First-principles data

Zr2VAuN [P4/mmm, No. 123]
functional: PBEsol
volume: 15 Å^3/atom

AgCuGa [Cc]
functional: PET-OMat-S (machine-learned potential)
lowest Γ-point phonon frequency excluding acoustic modes (imaginary reported as negative): 56.57 cm⁻¹

Ba2Rh2Si5Ge [Amm2, No. 38]
functional: MACE-MPA-0 (machine-learned potential)
bulk modulus B: 89 GPa

GaSiO3 [P-31m, No. 162]
functional: r2SCAN
total (electronic + ionic) dielectric constant: 8

AuCOBr [Pmn21, No. 31], in the CuCOBr lattice
functional: MGGAC
theoretical bandgap: 3.1 eV

Na2AgBi [Cmcm, No. 63]
functional: PET-OMAD-S+D3(BJ) (machine-learned potential)
formation energy per atom: -0.3 eV/atom

BaBO3 [P1, No. 1], under an applied pressure of 3 GPa
functional: HSE06
theoretical minimum direct band gap: 5.675 eV

NaAgN2O6 [R-3, No. 148]
functional: MACE-MPA-0 (machine-learned potential)
bulk modulus B: 27 GPa

C [Fd-3m], -2.4% uniaxial strain along [111]
functional: GFN1-xTB (tight binding)
volume: 5 Å^3/atom
experiment: unstrained C (Fd-3m): volume 5.67 Å³/atom (323 K, diffraction)

ilmenite-type ZnSnO3
functional: PBEsol
remark: without LO-TO splitting
ω_max(Γ): 607 cm⁻¹

Li2Al2S3Se [C2, No. 5]
functional: r2SCAN
largest normal-mode wavenumber at the simulation cell's Brillouin-zone center: 435.4 cm⁻¹

BeHg4SSe4 [R3m, No. 160]
functional: HSE06
volume: 26 Å^3/atom

Zr3S2Se4 [P-3m1, No. 164]
functional: rVV10+SOC
remark: without LO-TO splitting
ω_max(Γ): 306 cm⁻¹

Pd5AlGe [P4/mmm, No. 123]
functional: HSE06
remark: doubtful: it includes the strain energy of another functional's geometry
formation energy per atom: -0.8 eV/atom

Eu4AgAs [Cmmm, No. 65]
functional: rVV10
magnetic moment per atom: 4.9 μ_B/atom

VRuCo2 [P4/mmm, No. 123]
functional: BEEF-vdW
formation energy per atom: -0.1 eV/atom

CdSnGeZnSe4 [Pm]
functional: HSE06
electron effective mass m*: 0.29 m_0

Y4InZn [P4/mmm], on the lattice of Y4AuZn
functional: r2SCAN
average nearest-neighbor distance: 3.141 Å
average distance from the In site to its 8 nearest neighbors: 3.235 Å

KFeI4 [P-4, No. 81]
functional: PBEsol
theoretical bandgap: 0.7 eV

TiGe2O6 [P-31m]
functional: WC
hole conductivity effective mass (directional harmonic mean): 1.024 m_0

glaserite-type K3LuV2O8
functional: HSE06
theoretical minimum direct band gap: 5.233 eV

ZrTi2CuIn2 [I4/mmm, No. 139]
functional: PBEsol
elastic stiffness c33: 165.4 GPa
elastic stiffness c44: 65.97 GPa
ν_VRH: 0.302
v_L (polycrystal): 4.971 km s⁻¹
v_t (polycrystal): 2.647 km s⁻¹
θ_D from the mean sound velocity: 337.0 K

Ba4PbO5 [I4, No. 79], biaxial ε_∥ = +1%, (001) plane
functional: SCAN+rVV10
theoretical bandgap: 2.7 eV

HfTa2WO10 [P4mm, No. 99]
functional: PBEsol
lowest Γ-point phonon frequency excluding acoustic modes (imaginary reported as negative): -25.07 cm⁻¹